DFT-PBE run on PtCoOSe [R3m], (112̄0) surface plane, 9.4 Å film finished: workfunction = 4.94 eV
WC run on Sn₂Sb₂Se₅ [Cm], (010) surface plane, 11.8 Å film finished: surface energy γ = 0.25 J m-2
DFT-PBEsol run on tantalum(V) oxide [Cmmm], neutral missing O atom (site 2 of 3), 28-atom cell (remark: doubtful: the moment doesn't fit the electron count, so bands are partly filled on this k-mesh) finished: net spin magnetic moment per cell = 1.189 μ_B, maximum site-projected spin moment = 0.257 μ_B
GLLB-SC run on GeSi₅N₈ [I4̄], neutral Ge-on-Si antisite (site 1 of 2), 28-atom cell finished: theoretical maximum gap around the Fermi energy = 5.723 eV, theoretical HOMO-LUMO gap = 5.723 eV
DFT (LDA) run on Sb2SeTe2 [R3m] finished: theoretical min. direct gap = 0.185 eV; vs lab value: Sb2SeTe2 (R-3m): band gap 0.34 eV (296 K, optical transmission)
SevenNet-l3i5 (machine-learned potential) run on C1b NiMnSb, (110) surface plane, 8.3 Å film finished: surface energy γ = 1.21 J m-2
DFT-PBEsol run on Bi₃Se₂S [P3̄m1] finished: enthalpy of formation = -0.20 eV atom⁻¹
DFT-PBEsol run on calcium difluoride [Pnma], neutral missing F atom (3-fold site), 24-atom cell, Ca-rich finished: defect formation energy = 0.67 eV